LDA predicts that zinc-blende ZnS (space group F-43m) has a longitudinal speed of sound in a polycrystal of 5.554 km/s, a transverse speed of sound in a polycrystal of 2.873 km/s and an elastic Debye temperature of 359.1 K. When it is measured, the longitudinal speed of sound is 5.31 km/s (sphalerite), the transverse speed of sound is 2.78 km/s (from the shear modulus and density) and the Debye temperature is 310 K (sphalerite).
PBEsol gives orthorhombic NiPt6Co5 (space group Immm, No. 71) a longitudinal speed of sound in a polycrystal of 5.049 km/s, a transverse speed of sound in a polycrystal of 2.745 km/s and an elastic Debye temperature of 388.4 K.
PBEsol gives cubic antiperovskite Ca3GeO (space group Pm-3m, No. 221) a longitudinal speed of sound in a polycrystal of 6.287 km/s, a transverse speed of sound in a polycrystal of 3.958 km/s and an elastic Debye temperature of 474.2 K.
PBEsol gives monoclinic Rh2Y5O12 (space group C2/m, No. 12) a longitudinal speed of sound in a polycrystal of 6.625 km/s, a transverse speed of sound in a polycrystal of 3.447 km/s and an elastic Debye temperature of 490.2 K.
PBEsol predicts that tetragonal Pd4TiZrHf2Ge8 (space group I4mm, No. 107) has a longitudinal speed of sound in a polycrystal of 4.880 km/s, a transverse speed of sound in a polycrystal of 2.703 km/s and an elastic Debye temperature of 352.9 K.
r2SCAN predicts that orthorhombic Ni4GdGe (space group Cmmm, No. 65) has a longitudinal speed of sound in a polycrystal of 5.209 km/s, a transverse speed of sound in a polycrystal of 2.743 km/s and an elastic Debye temperature of 380.3 K.
HISS gives Ti4Au4Al3Tl (space group P-43m) a longitudinal speed of sound in a polycrystal of 4.820 km/s, a transverse speed of sound in a polycrystal of 2.533 km/s and an elastic Debye temperature of 316.2 K.
PBEsol predicts that Ni5Pt3Si4 (space group I-42m) has a longitudinal speed of sound in a polycrystal of 5.095 km/s, a transverse speed of sound in a polycrystal of 2.190 km/s and an elastic Debye temperature of 310.7 K.
r2SCAN predicts that spinel cadmium aluminum oxide has a longitudinal speed of sound in a polycrystal of 7.541 km/s, a transverse speed of sound in a polycrystal of 3.757 km/s and an elastic Debye temperature of 572.6 K.
PET-OMat-S (machine-learned potential) predicts that AuInSn (space group F-43m) has a longitudinal speed of sound in a polycrystal of 2.752 km/s, a transverse speed of sound in a polycrystal of 1.263 km/s and an elastic Debye temperature of 143.9 K.
PBEsol predicts that Fe11Si (space group Cmmm) has a longitudinal speed of sound in a polycrystal of 6.638 km/s, a transverse speed of sound in a polycrystal of 3.641 km/s and an elastic Debye temperature of 547.0 K.
PBEsol gives monoclinic IrK2O4 (space group C2/m, No. 12) a longitudinal speed of sound in a polycrystal of 4.392 km/s, a transverse speed of sound in a polycrystal of 2.447 km/s and an elastic Debye temperature of 332.7 K.
PBEsol gives tetragonal Al2Rh3IrW2 (space group I4mm, No. 107) a longitudinal speed of sound in a polycrystal of 5.902 km/s, a transverse speed of sound in a polycrystal of 3.379 km/s and an elastic Debye temperature of 465.6 K.
PET-OMAD-S (machine-learned potential) predicts that monoclinic GaAlIn4P4Sb2 (space group Cm, No. 8) has a longitudinal speed of sound in a polycrystal of 4.477 km/s, a transverse speed of sound in a polycrystal of 2.428 km/s and an elastic Debye temperature of 271.4 K.
PBEsol predicts that Ba2SrAg3O6 (space group C2/m) (remark: doubtful: it relaxed to a cell whose proportions differ from the given one's by over 8%) has a longitudinal speed of sound in a polycrystal of 4.919 km/s, a transverse speed of sound in a polycrystal of 2.718 km/s and an elastic Debye temperature of 360.1 K.
r2SCAN gives diamond-cubic Ge (space group Fd-3m) a longitudinal speed of sound in a polycrystal of 5.254 km/s, a transverse speed of sound in a polycrystal of 3.235 km/s and an elastic Debye temperature of 374.4 K. Experiment gives it a longitudinal speed of sound of 5.18 km/s (293 K), a transverse speed of sound of 3.207 km/s (cubic, 0 K) and a Debye temperature of 366 K (cubic, 300 K).
r2SCAN predicts that orthorhombic Mn2SrGe2 (space group Fmmm, No. 69) has a longitudinal speed of sound in a polycrystal of 4.696 km/s, a transverse speed of sound in a polycrystal of 2.902 km/s and an elastic Debye temperature of 345.9 K. Experiment gives Mn2SrGe2 (I4/mmm) a Debye temperature of 346 K (polycrystal, calorimetric, linear Cp/T vs T^2 fit below 4 K).
r2SCAN predicts that orthorhombic IrMn3Ti4 (space group Pmmm, No. 47) (remark: doubtful) has a longitudinal speed of sound in a polycrystal of 5.544 km/s, a transverse speed of sound in a polycrystal of 3.096 km/s and an elastic Debye temperature of 428.4 K.
PET-OMAD-S (machine-learned potential) predicts that monoclinic Al4Ga6As3NP6 (space group C2, No. 5) has a longitudinal speed of sound in a polycrystal of 5.893 km/s, a transverse speed of sound in a polycrystal of 3.309 km/s and an elastic Debye temperature of 405.7 K.
r2SCAN gives Pd4Ni4Pt (space group I4/mmm) a longitudinal speed of sound in a polycrystal of 4.613 km/s, a transverse speed of sound in a polycrystal of 1.939 km/s and an elastic Debye temperature of 276.1 K.
r2SCAN gives orthorhombic In2SrBaP2 (space group Imma, No. 74) a longitudinal speed of sound in a polycrystal of 3.728 km/s, a transverse speed of sound in a polycrystal of 2.172 km/s and an elastic Debye temperature of 227.8 K.
PET-MAD-S 1.6 (machine-learned potential) gives monoclinic GaAl5NP3As2 (space group Pm, No. 6) a longitudinal speed of sound in a polycrystal of 6.741 km/s, a transverse speed of sound in a polycrystal of 3.899 km/s and an elastic Debye temperature of 480.6 K.
MACE-MPA-0 (machine-learned potential) predicts that cubic GaCuNiRh (space group F-43m, No. 216) has a longitudinal speed of sound in a polycrystal of 4.948 km/s, a transverse speed of sound in a polycrystal of 2.125 km/s and an elastic Debye temperature of 306.1 K.
MACE-MPA-0 (machine-learned potential) gives cubic Mg2Ca6O (space group Fm-3m, No. 225) a longitudinal speed of sound in a polycrystal of 4.915 km/s, a transverse speed of sound in a polycrystal of 2.622 km/s and an elastic Debye temperature of 279.2 K.
PBEsol gives monoclinic Ni8Pt2Fe (space group C2/m, No. 12) a longitudinal speed of sound in a polycrystal of 5.504 km/s, a transverse speed of sound in a polycrystal of 2.857 km/s and an elastic Debye temperature of 422.9 K.
PBEsol gives MoW3Ru10Cu2 (space group Imm2) a longitudinal speed of sound in a polycrystal of 6.199 km/s, a transverse speed of sound in a polycrystal of 3.365 km/s and an elastic Debye temperature of 467.9 K.
r2SCAN predicts that monoclinic Zn2Pd3NiLa4 (space group Cm, No. 8) has a longitudinal speed of sound in a polycrystal of 3.635 km/s, a transverse speed of sound in a polycrystal of 1.596 km/s and an elastic Debye temperature of 190.6 K.
HISS gives Sc2Rh4ZnAgB (space group I4mm) a longitudinal speed of sound in a polycrystal of 5.278 km/s, a transverse speed of sound in a polycrystal of 2.557 km/s and an elastic Debye temperature of 351.6 K.
PBEsol predicts that Hf4Mn3Ir (space group Pmmm) has a longitudinal speed of sound in a polycrystal of 4.526 km/s, a transverse speed of sound in a polycrystal of 2.341 km/s and an elastic Debye temperature of 311.8 K.
PBEsol predicts that Y4Cu4O4SeS3 (space group I4mm) has a longitudinal speed of sound in a polycrystal of 5.165 km/s, a transverse speed of sound in a polycrystal of 2.723 km/s and an elastic Debye temperature of 368.0 K.
PBEsol predicts that TaNb5In2 (space group I4/mmm) has a longitudinal speed of sound in a polycrystal of 4.981 km/s, a transverse speed of sound in a polycrystal of 2.580 km/s and an elastic Debye temperature of 325.9 K.
PET-OMat-S (machine-learned potential) gives cubic AlCo2Mo (space group Fm-3m, No. 225) a longitudinal speed of sound in a polycrystal of 5.497 km/s, a transverse speed of sound in a polycrystal of 2.365 km/s and an elastic Debye temperature of 340.7 K.